Simulation summary

Compound & Symmetry & System & Theory & Remark & Result & measured \\
\hline
tungsten ditelluride & - & 2D form, in-plane ε_xx = ε_yy = +1% & DFT-PBE & - & minimum optical phonon frequency ω_min at the Γ point (imaginary modes negative) 119.7 cm^-1 & - \\
In6GaTe6Se & R3m & - & PET-MAD-S 1.6 (machine-learned potential) & - & average volume per atom 29.0 Å³ per atom & - \\
tungsten hafnium oxide (WHfO4) & #65 & - & DFT-r2SCAN & doubtful: it includes the strain energy of another functional's geometry & formation energy -2.74 eV per atom & - \\
cubic germanium telluride & - & - & DFT-r2SCAN & - & shear modulus (VRH average) 45.66 GPa; E_Hill 106.1 GPa; single-crystal elastic constant C11 160.3 GPa; single-crystal elastic constant C12 -1.77 GPa; single-crystal elastic constant C44 30.48 GPa & GeTe (R3m): shear modulus = 20 GPa (resonant ultrasound spectroscopy at room temperature); GeTe (rhombohedral, R3m): Young's modulus = 58.5 GPa (ceramic, 300 K, derived from ultrasonic sound velocities) \\
intermetallic RhNiAl2 & #123 & +1.2% strain applied along the [001] axis & DFT-PBE & without LO-TO splitting & maximum zone-center phonon frequency (no LO-TO splitting) 376 cm^-1 & - \\
potassium scandium tin oxide (KScSn2O6) & #25 & ε_biax = +1.5% in the (010) plane, all other strains zero & DFT-PBE & - & average electron effective mass 0.29 m_0 & - \\
IrCo2 & P3m1 & -3% biaxial strain in the (0001) plane & DFT-PBE & - & density of states within about 0.4 eV of the Fermi energy 1.131 states/eV per atom; largest local spin magnetic moment μ_spin 1.677 Bohr magnetons; strain energy 42.68 meV per atom; ⟨σ_∥⟩ (tension positive) -19.65 GPa & - \\
GeSi5 & #156 & - & DFT-r2SCAN & - & bulk modulus 93 GPa & - \\
Al4N3P & Amm2 & - & vdW-DF-cx & - & average volume per atom 12.8 Å³ per atom & - \\
Sn4C9Si3 & P3m1 & - & rVV10 & - & average volume per atom 13.3 Å³ per atom & - \\
intermetallic Au3Zn3Ga2 & #38 & - & DFT-PBEsol & doubtful & density of states within about 0.2 eV of the Fermi energy 0.213 states/eV per atom & - \\
In2Ga2AlP5 & Cm & - & SevenNet-l3i5 (machine-learned potential) & - & formation energy -0.38 eV per atom & - \\
gamma-Zn3P2O8 & P21/c & -1% uniaxial strain along [010] & PET-OMAD-S (machine-learned potential) & - & strain energy 0.194 meV per atom; axial stress under uniaxial loading (tensile positive) -0.514 GPa & - \\
LaB12Pb & P4/mmm & - & MACE-MPA-0 (machine-learned potential) & - & formation energy -0.24 eV per atom & - \\
SnSi4Ge5 & #119 & +1% strain applied along the [110] axis & GFN1-xTB (tight binding) & - & strain energy 0.532 meV per atom; axial stress under uniaxial loading (tensile positive) 0.719 GPa & - \\
hafnium zirconium oxide (HfZr3O8) & #115 & - & MACE-MPA-0 (machine-learned potential) & without LO-TO splitting & maximum zone-center phonon frequency (no LO-TO splitting) 660 cm^-1 & - \\